First-principles data

MS2 predicts that a (100)-oriented surface of cassiterite (tin dioxide) (film 12.1 angstroms in thickness) has a calculated band gap of 1.64 eV. In the lab, bulk SnO2 (rutile, P42/mnm) shows a band gap of 3.8 eV (powder, UV-vis-NIR diffuse reflectance).
r2SCAN meta-GGA gives Hf substituting for Y in YGe3 [C2/c] (1 in 8) a density of states within about 0.4 eV of the Fermi level of 0.294 states/eV per atom.
SevenNet-l3i5 (machine-learned potential) gives neutral Mn$_{\mathrm{Zr}}$ in C15 ZrMn$_2$ (Zr-rich case, periodic cell with 24 atoms) a formation energy of 1.97 eV.
DFT (PBE) predicts that the BaCd$_2$CTe (11-20) surface [P3m1, No. 156] (film 6.6 angstroms in thickness) has an electron affinity of 3.41 eV.
r2SCAN meta-GGA predicts that Sb substituting for Mg (site 2 of 2) in Mg2Zn3S5 [R3m] (1 in 8) has a calculated widest gap near the Fermi level of 1.307 eV and a calculated gap between filled and empty levels of 0.000 eV.
DFT (PBE) gives CdHgTe$_2$ [P-4m2, No. 115] a calculated gap between filled and empty levels of 0.000 eV.
DFT (PBE) predicts that the (11-20) surface of TaWMo [P3m1] (9.1 Å film) has a mean distance to the nearest neighbour of 2.687 Å, a distance between the film's outermost nuclei of 6.819 Å and a shortest distance between two atoms of 2.658 Å.
PBE+D3(BJ) predicts that ε-indium monoselenide has a volume of 29.2 Å³/atom.
DFT-LDA gives the gamma-nickel (110) surface (film 11.0 angstroms in thickness) (remark: doubtful: it includes the strain energy of another functional's geometry) a surface energy of 3.41 J/m2. As measured, Ni (Fm-3m) has a mean surface energy of 2.28 J/m² (solid-vapor surface).
PBE+D3(BJ) predicts that a nanosheet of TiSnSe$_4$ [P2/m, No. 10] (layer count 2) has a density of states within about 0.2 eV of the Fermi level of 0.223 states/eV per atom.
DFT (PBE) predicts that neutral V$_{\mathrm{Ta}}$ in TaWMo$_2$N$_4$ [P3m1, No. 156] (simulation box of 32 atoms) has a density of states within about 0.4 eV of the Fermi level of 0.337 states/eV per atom.
PBE+D3(BJ) gives the zinc blende gallium arsenide (110) surface (film 4.0 angstroms in thickness) an ionization potential of 5.14 eV. In experiments on it, the ionisation energy is 5.5 eV (zinc blende, single crystal, (110) face, cleaved in UHV).
DFT (PBE) gives neutral V$_{\mathrm{Ga}}$ (site 1 of 5) in Ga$_5$AlP$_6$ [P3m1, No. 156] (simulation box of 48 atoms) a mean outward shift of the defect site's first shell of neighbours of -0.067 Å and a largest shift of a host atom of 0.085 Å.
r2SCAN+D3(BJ) gives a (100)-oriented surface of HfZrO$_4$ (HZO) [Pmmn, No. 59] (film 3.6 angstroms in thickness) an ionization potential of 6.41 eV.
r2SCAN meta-GGA gives N$_{\mathrm{O}}$ (next to 2 Nb) in Ba$_2$RuNbO$_6$ [P4/mmm, No. 123] (16.7% N-doped) (remark: doubtful) a net spin moment of the cell of 0.099 μB and a largest spin moment on one atom of 0.047 μB.
SevenNet-0 (machine-learned potential) predicts that Mg$_2$CdCuZn$_4$O$_8$ [Pm, No. 6] has a shear modulus (Hill average) of 32.19 GPa, a Young's modulus (Hill average) of 88.69 GPa, a highest zone-centre vibration of the computed cell of 533.2 cm⁻¹, an energy of mixing from MgCdZn2O4 and MgCuZn2O4 in the Pm structure of -3.660 meV/atom, a Poisson's ratio (Hill average) of 0.378 and a longitudinal speed of sound in a polycrystal of 5.730 km/s.
PBE+D3(BJ) predicts that a sheet of MnBiInTe4 [R3m] (2 layers) has a cleavage energy of 0.48 J/m2.
DFT (PBE) gives Au$_{\mathrm{Co}}$ in fcc cobalt (1 out of 27) a density of states within about 0.4 eV of the Fermi level of 1.109 states/eV per atom, a spin polarisation near the Fermi level of -69.43 % and a largest spin moment on one atom of 1.700 μB.
r2SCAN meta-GGA predicts that a sheet of ZrSnS2Te2 has a density of states within about 0.4 eV of the Fermi level of 0.226 states/eV per atom.
DFT (PBEsol) gives W$_{\mathrm{Cr}}$ in Ti$_2$CrN$_3$ [P-3m1, No. 164] (1 out of 4) a density of states within about 0.4 eV of the Fermi level of 0.483 states/eV per atom, a spin polarisation near the Fermi level of 7.27 %, a net spin moment of the cell of 4.977 μB and a largest spin moment on one atom of 1.841 μB.
r2SCAN+rVV10 predicts that GeBi$_2$Te$_4$ [R3m, No. 160] has a hole mass (harmonic mean over directions) of 0.436 m_e.
PBE+D3(BJ) gives P$_{\mathrm{S}}$ (site 2 of 4) in W$_3$MoS$_8$ [Pmm2, No. 25] (1 out of 16) a substitution energy of 1.82 eV.
DFT (PBEsol) predicts that the GeNiSi (110) surface [F-43m, No. 216] (film 5.9 angstroms in thickness) (remark: doubtful: it includes the strain energy of another functional's geometry) has a surface energy of 1.25 J/m2.
DFT (PBEsol) gives InGaP2 [Cm] a volume of 22.7 Å³/atom.
DFT (PBE) predicts that a neutral Ga vacancy (site 2 of 2) in GaAlN2 [P3m1] (32-atom cell) has a mean outward shift of the defect site's first shell of neighbours of 0.182 Å and a largest shift of a host atom of 0.210 Å.
PET-OMat-S (machine-learned potential) gives the IrPtSi$_2$ (100) surface [Pmn2$_1$, No. 31] (film 7.1 angstroms in thickness) a surface energy of 1.77 J/m2.
DFT (PBEsol) gives the AuCu$_2$Sn$_3$ (110) surface [C2/m, No. 12] (film 8.2 angstroms in thickness) a mean distance to the nearest neighbour of 2.600 Å, a distance between the film's outermost nuclei of 7.341 Å and a shortest distance between two atoms of 2.479 Å.
HSE06@PBE gives the CdZnTe$_2$ (11-20) surface [R3m, No. 160] (film 8.9 angstroms in thickness) an electron affinity of 3.33 eV.
DFT-LDA predicts that Ba$_2$AlTaO$_6$ (barium aluminum tantalate) [P4/mmm, No. 123] has a lattice constant a of 3.976 Å and a lattice constant c of 7.935 Å.
SevenNet-0 (machine-learned potential) predicts that MgScGaO4 [R3m] has an elastic constant C44 of 64.80 GPa, a Poisson's ratio (Hill average) of 0.321, a longitudinal speed of sound in a polycrystal of 7.437 km/s, a transverse speed of sound in a polycrystal of 3.817 km/s and an elastic Debye temperature of 562.4 K.
r2SCAN+rVV10 gives the Zn2AsBr (11-20) surface [R3m, no. 160] (d_slab = 10.1 Å) a surface energy of 0.37 J/m2.
WC predicts that neutral V$_{\mathrm{Zn}}$ (site 6 of 7) in ZnS (zinc sulfide) [Cm, No. 8] (simulation box of 42 atoms) (remark: doubtful: the moment doesn't fit the electron count, so bands are partly filled on this k-mesh) has a net spin moment of the cell of 0.544 μB and a largest spin moment on one atom of 0.104 μB.